Calculations on CoPtW (Imm2) with r2SCAN meta-GGA yield a cell volume per atom of 13.6 Å3/atom.
Calculations on C$_{2}$CrN$_{4}$Nb$_{4}$V (Cm) (+3% biaxial strain in the (100) plane) with PET-OMAD-S (machine-learned potential) yield a cell volume per atom of 10.5 Å3/atom.
Calculations on Br$_{5}$ClHg$_{4}$I$_{2}$ (Fmm2) with PET-OMAD-S+D3(BJ) (machine-learned potential) yield a cell volume per atom of 31.3 Å3/atom.
With SCAN, we obtain for LuNaO$_{2}$ (P6$_{3}$/mmc) a cell volume per atom of 13.1 Å3/atom.
Calculations on NPSc$_{2}$ (P4/mmm) with PET-OMat-S (machine-learned potential) yield a cell volume per atom of 15.4 Å3/atom.
Calculations on MgNa$_{2}$Se$_{4}$Sn (I$\bar{4}$) with MACE-MPA-0 (machine-learned potential) (remark: doubtful: it relaxed to a cell whose proportions differ from the given one's by over 8%) yield a cell volume per atom of 30.6 Å3/atom.
With SevenNet-l3i5 (machine-learned potential), we obtain for N$_{6}$Pb$_{3}$W$_{2}$ (I4/mmm) a cell volume per atom of 15.8 Å3/atom.
With r2SCAN meta-GGA, we obtain for SrAl (Pm-3m) a cell volume per atom of 30.8 Å3/atom.
Calculations on CSZr$_{2}$ (R3m) with PET-OMat-S (machine-learned potential) yield a cell volume per atom of 15.5 Å3/atom. In experiments on CSZr2 (P63/mmc), the volume is 15.12 Å³/atom (diffraction).
Calculations on LaV2Si2C (P4/mmm) with OFR2 yield a cell volume per atom of 15.2 Å3/atom.
Calculations on B$_{2}$GaNP$_{2}$ (P3m1) with PET-MAD-S 1.6 (machine-learned potential) yield a cell volume per atom of 11.7 Å3/atom.
With DFT (PBEsol), we obtain for BNi (P6$_{3}$/mmc) a cell volume per atom of 8.3 Å3/atom. In the lab, BNi (Cmcm) shows a volume of 8.02 Å³/atom (diffraction).
With r²SCAN+D3(BJ), we obtain for S$_{2}$Se$_{4}$Sn$_{2}$Zr (C2/m) a cell volume per atom of 25.2 Å3/atom.
Calculations on CGe$_{2}$Hf$_{3}$Pt$_{3}$ (I$\bar{4}$m2) with PBEsol0 yield a cell volume per atom of 17.8 Å3/atom.
With DFT (PBEsol), we obtain for SrTiO3 (P21/m) (-1.5% uniaxial strain along [001]) a cell volume per atom of 16.0 Å3/atom. As measured, unstrained SrTiO3 (Pm-3m) has a volume of 11.91 Å³/atom (diffraction).
Calculations on AlAs$_{2}$Ga$_{2}$InN$_{2}$ (Pm) (+4.5% biaxial strain in the (001) plane) with PET-OMat-S (machine-learned potential) yield a cell volume per atom of 19.0 Å3/atom.
With PET-OMat-S (machine-learned potential), we obtain for zincblende InSb (F$\bar{4}$3m) (+4.5% biaxial strain in the (111) plane) a cell volume per atom of 38.9 Å3/atom. Experimentally, unstrained InSb (F-43m) has a volume of 34.12 Å³/atom (diffraction).
With r2SCAN meta-GGA, we obtain for Mn$_{6}$N (P$\bar{3}$1m) a cell volume per atom of 9.8 Å3/atom.
With MACE-MPA-0 (machine-learned potential), we obtain for B$_{2}$BaCu$_{2}$ (I4/mmm) a cell volume per atom of 16.6 Å3/atom.
Calculations on BiNbO$_{4}$ (C2/c) with DFT (PBEsol) yield a cell volume per atom of 13.0 Å3/atom. When BiNbO4 (P-1) is measured, the volume is 13.55 Å³/atom (diffraction).
Calculations on AsPt$_{5}$Si (P4/mmm) with MACE-MPA-0 (machine-learned potential) yield a cell volume per atom of 15.9 Å3/atom.
With HSE06 hybrid DFT, we obtain for Au$_{4}$Ga$_{4}$LaSc$_{2}$Y (C2/m) a cell volume per atom of 20.4 Å3/atom.
Calculations on Li$_{2}$N$_{2}$Ti (P$\bar{3}$m1) (+2.4% uniaxial strain along [1-100]) with PET-MAD-S 1.6+D3(BJ) (machine-learned potential) yield a cell volume per atom of 8.7 Å3/atom.
Calculations on Sn3As4 (I-43d) with DFT (PBEsol) yield a cell volume per atom of 26.4 Å3/atom.
Calculations on Zn4OTe3 (P-43m) (-1.5% biaxial strain in the (001) plane) with r2SCAN meta-GGA yield a cell volume per atom of 23.2 Å3/atom.
With rev-vdW-DF2, we obtain for MoS$_{2}$Se$_{2}$Sn (Pm) a cell volume per atom of 23.1 Å3/atom.
Calculations on GeIn$_{2}$N$_{4}$Zn (I$\bar{4}$2m) with DFT (PBEsol) yield a cell volume per atom of 13.3 Å3/atom.
With r2SCAN meta-GGA, we obtain for HfInTi$_{2}$ (Pmmm) a cell volume per atom of 19.4 Å3/atom.
With MACE-MPA-0 (machine-learned potential), we obtain for H$_{2}$SeSr$_{2}$ (I4/mmm) a cell volume per atom of 20.2 Å3/atom.
With AM05+U, we obtain for BeSeTe$_{3}$Zn$_{3}$ (Amm2) a cell volume per atom of 24.7 Å3/atom.
Calculations on C$_{3}$Ca$_{2}$ (C2/m) with PET-OMat-S (machine-learned potential) yield a cell volume per atom of 14.8 Å3/atom.
Calculations on BeCd$_{3}$SeTe$_{3}$ (Pmm2) with DFT (PBEsol) yield a cell volume per atom of 29.3 Å3/atom.